Computed values

## HgCuNaSiS4 (I-4)
LDA results
theoretical band gap: 0.78 eV

## L12 Co3Al, +1.5% biaxial strain in the (001) plane
PBEsol+SOC results
theoretical band gap: 0.00 eV

## C2ZnN2Se2 (C2/m), at 0.5 GPa
optB88-vdW results
theoretical band gap: 1.14 eV

## Zr2WHfSi4 (Pmm2)
HSE06 results
theoretical band gap: 0.00 eV

## C10H24Cu2N4O8 (P-1), at 4 GPa
HSE12s results
remark: not the ground state
theoretical band gap: 4.30 eV

## Ni2PdCoMn2 (P4/mmm), at 4 GPa
HSE06 results
remark: doubtful: the cell isn't fully relaxed
theoretical band gap: 0.00 eV

## Al4SiO8 (C2/m)
HSE06 results
theoretical band gap: 6.67 eV
experiment: Al4SiO8 (mullite, Pbam): band gap 7.7 eV (single crystal, 2:1-mullite)

## stannite Cu2CdGeSe4 (I-42m), +2% biaxial strain in the (001) plane, other dimensions held
HSE06 results
theoretical band gap: 0.70 eV
experiment: unstrained Cu2CdGeSe4 (I-42m): band gap 1.29 eV (300 K)

## PtCoTi6 (I4/mmm), +1% biaxial strain in the (001) plane
HSE06 results
theoretical band gap: 0.00 eV

## NiPd7 (Fm-3m), no spin
PBEsol results
theoretical band gap: 0.00 eV

## VAg2 (Immm)
LDA results
remark: not the ground state; doubtful
theoretical band gap: 0.00 eV

## InBiF6 (R-3)
HSE06@PBE results
theoretical band gap: 5.62 eV